Computed values

A Se atom occupying a Te lattice site in BaAg₃Te₃ (R3̄, No. 148) (1 in 12) was studied in r2SCAN, where its a equals 7.958 Å, its unit cell dimension c equals 24.18 Å, its ⟨dNN⟩ (dopant site, 4-fold coordination) equals 2.730 Å and its volume change per atom equals -1.275 %.
Mo₂RuTe₄ (P1̄, No. 2) was studied in r2SCAN, where its a equals 7.103 Å, its lattice parameter b equals 7.111 Å, its unit cell dimension c equals 7.236 Å, its density equals 7.359 g/cm³, its average nearest-neighbour interatomic distance equals 2.671 Å and its shortest interatomic distance d_min equals 2.655 Å.
Within HSE06+D3, Pb substituting for Si in orthorhombic SiS2 (Ibam) (25% Pb) is found to have an a of 5.597 Å, a lattice parameter b of 10.08 Å, a unit cell dimension c of 5.872 Å, a ⟨dNN⟩ (dopant site, 4-fold coordination) of 2.482 Å and a volume change per atom of 5.556 %.
Mn₃Ru₃ZnP₄ (P6̄m2, No. 187) was studied in r2SCAN, where its a equals 7.182 Å and its unit cell dimension c equals 3.287 Å.
Within PBEsol, a Fe atom occupying an Al lattice site (next to 5 Al, 4 Ni and 4 Pt) in RhPtNiAl₃ (P4mm, No. 99) (1 in 12) is found to have an a of 2.905 Å, a unit cell dimension c of 9.259 Å, a ⟨dNN⟩ (dopant site, 13-fold coordination) of 2.695 Å and a volume change per atom of -0.388 %.
Within r2SCAN, a Te atom occupying a Mg lattice site (12-fold site) in MgB₇ (C2/m, No. 12) (1 in 8) is found to have an a of 10.11 Å, a lattice parameter b of 10.59 Å, a unit cell dimension c of 5.997 Å, a ⟨dNN⟩ (dopant site, 12-fold coordination) of 2.417 Å and a volume change per atom of 2.747 %.
Within HSE06, ordered Ge₀.₄Si₀.₆ (C2/c, No. 15) is found to have an a of 12.35 Å, a lattice parameter b of 5.520 Å, a unit cell dimension c of 8.731 Å, a density of 3.622 g/cm³, an average nearest-neighbour interatomic distance of 2.369 Å and a conventional-cell β of 135.0 deg.
Within r2SCAN, a Zr atom occupying a Ti lattice site in TiCuAl₄ (I4/mmm, No. 139) (1 in 4) is found to have an a of 6.423 Å, a unit cell dimension c of 5.529 Å, a ⟨dNN⟩ (dopant site, 10-fold coordination) of 2.735 Å and a volume change per atom of 2.993 %.
A vanadium atom occupying a Pt lattice site in ZrPtSe₂Te₂ (P3̄m1, No. 164) (1 in 4) was studied in r2SCAN+rVV10, where its a equals 3.832 Å, its unit cell dimension c equals 12.46 Å, its ⟨dNN⟩ (dopant site, 6-fold coordination) equals 2.723 Å and its volume change per atom equals -0.018 %.
Within r2SCAN, a Bi atom occupying a Ti lattice site in Ti₃Pt (Pm3̄n, No. 223) (1 in 24) is found to have an a of 5.053 Å, a ⟨dNN⟩ (dopant site, 14-fold coordination) of 3.011 Å and a volume change per atom of 1.820 %.
A Mg atom occupying a Sn lattice site in L21 MnCo₂Sn (1 in 8) was studied in r2SCAN, where its a equals 5.935 Å, its ⟨dNN⟩ (dopant site, 8-fold coordination) equals 2.560 Å and its volume change per atom equals -0.788 %.
A (100)-oriented film of BaMgGa₃ (about 14 Å thick) was studied in PBEsol, where its a equals 4.503 Å, its lattice parameter b equals 11.35 Å, its average nearest-neighbour interatomic distance equals 2.806 Å and its geometric thickness (center to center of the outermost atoms) equals 11.72 Å.
Within r2SCAN, Y₆TaO₁₂ (R3̄, No. 148) is found to have an a of 9.787 Å and a unit cell dimension c of 9.303 Å.
Within r2SCAN, a Fe atom occupying a Ru lattice site (next to 2 Al, 2 Rh, 4 Ru and 6 Ti) in Ti₂Ru₃RhAl₂ (Pmm2, No. 25) (1 in 12) is found to have an a of 3.034 Å, a lattice parameter b of 4.258 Å, a unit cell dimension c of 8.518 Å, a ⟨dNN⟩ (dopant site, 14-fold coordination) of 2.777 Å and a volume change per atom of -0.704 %.
Within r2SCAN, Br substituting for Te in LaYBiTe (R3m) (1 in 7) is found to have an a of 4.531 Å, a unit cell dimension c of 22.14 Å, a ⟨dNN⟩ (dopant site, 6-fold coordination) of 3.292 Å and a volume change per atom of -0.496 %.
Within r2SCAN, InGa₃N₂As₂ (P3m1, No. 156) is found to have an a of 3.650 Å and a unit cell dimension c of 12.31 Å.
Within r2SCAN, MgWN2 (P63/mmc) is found to have an a of 2.913 Å, a unit cell dimension c of 10.56 Å, a density of 10.10 g/cm³, an average nearest-neighbour interatomic distance of 2.133 Å and an average distance between Mg and its 6 nearest neighbours of 2.149 Å. When it is measured, a = 2.911, c = 10.586 Å (laboratory powder XRD).
Within r2SCAN+D3(BJ), H₂P₂ZrO₆ (P3̄, No. 147) is found to have an a of 5.428 Å, a density of 3.051 g/cm³ and an average nearest-neighbour interatomic distance of 1.525 Å. As measured, it has a = 5.418, c = 5.579 Å (X-ray powder diffraction).
Within r2SCAN, MoSi₂ (Pnma, No. 62) is found to have an a of 6.049 Å, a lattice parameter b of 3.334 Å and a unit cell dimension c of 8.376 Å.
Zr substituting for Ti in B19 TiPt (Pmma) (25% Zr) was studied in r2SCAN, where its a equals 4.672 Å, its lattice parameter b equals 2.800 Å, its unit cell dimension c equals 4.945 Å, its ⟨dNN⟩ (dopant site, 12-fold coordination) equals 2.865 Å and its volume change per atom equals 4.670 %.
MgBi₄O₈ (P1̄, No. 2) was studied in r2SCAN, where its a equals 6.263 Å, its lattice parameter b equals 6.269 Å and its unit cell dimension c equals 6.454 Å.
Within r2SCAN, a Pd atom occupying an Ag lattice site (next to 3 In and 6 Sr) in SrAgIn (P31m, No. 157) (1 in 9) is found to have an a of 7.868 Å, a unit cell dimension c of 4.509 Å, a ⟨dNN⟩ (dopant site, 9-fold coordination) of 3.141 Å and a volume change per atom of -1.074 %.
ordered GaAs₀.₈Sb₀.₂ (I4̄, No. 82) was studied in r2SCAN, where its a equals 9.100 Å and its unit cell dimension c equals 5.760 Å.
A Ni atom occupying a Pd lattice site in ScPdAuCu (I4̄m2, No. 119) (1 in 8) was studied in r2SCAN, where its a equals 3.957 Å, its unit cell dimension c equals 7.972 Å, its ⟨dNN⟩ (dopant site, 12-fold coordination) equals 2.770 Å and its volume change per atom equals -0.804 %.